Calculated properties

## AlGaAs₂ (P3m1)
PBE0 results
calculated smallest valence-to-conduction band gap at the same k-point: 2.188 eV

## PtBi2 (P-3m1), started as P-3m1
PET-MAD-S 1.6 (machine-learned potential) results
energy per atom referenced to the Pa3̄ structure: 58.52 meV/atom

## SnTiS₄, freestanding sheet, isotropic in-plane strain of -1.2%
DFT (r2SCAN) results
electron affinity (EA): 6.39 eV

## Al₃YLa₂O₉ (Cmmm), biaxially strained by -1.6% in the (001) plane
DFT-PBE results
longest Al–neighbour distance in the first coordination sphere: 1.915 Å
out-of-plane strain normal to (001): 1.217 %

## InYN₂ (P3̄m1)
DFT (r2SCAN) results
calculated E_g: 1.23 eV

## Cu5Ge2 (R-3m), -3.6% biaxial strain in the (0001) plane
PET-MAD-S 1.6 (machine-learned potential) results
volume per atom: 12.8 A^3/atom

## Ag₂B₃ (P6₃/mmc), same cell size and shape as Ru₂B₃
revPBE results
remark: doubtful
density of electronic states g(E) within roughly 0.2 eV on either side of the Fermi level: 0.268 states/eV per atom

## AlSb (F-43m)
DFT-PBEsol results
remark: doubtful
volume per atom: 29.2 A^3/atom
measured: volume 28.86 Å³/atom (diffraction)

## Mg₂BaP₂ (P3̄m1)
DFT-PBE results
calculated smallest valence-to-conduction band gap at the same k-point: 1.756 eV

## BiCs₃SbCl₉ (P3m1)
DFT-PBE results
volume per atom: 36.5 A^3/atom

## t-Se, -2% uniaxial strain parallel to [0001]
optB88-vdW results
calculated smallest valence-to-conduction band gap at the same k-point: 0.866 eV
measured: unstrained Se (P3221): smallest direct gap 1.95 eV (at an unstated temperature)

## Mg7SeSTe5 (Cm)
WC results
formation energy from the elements: -0.97 eV atom⁻¹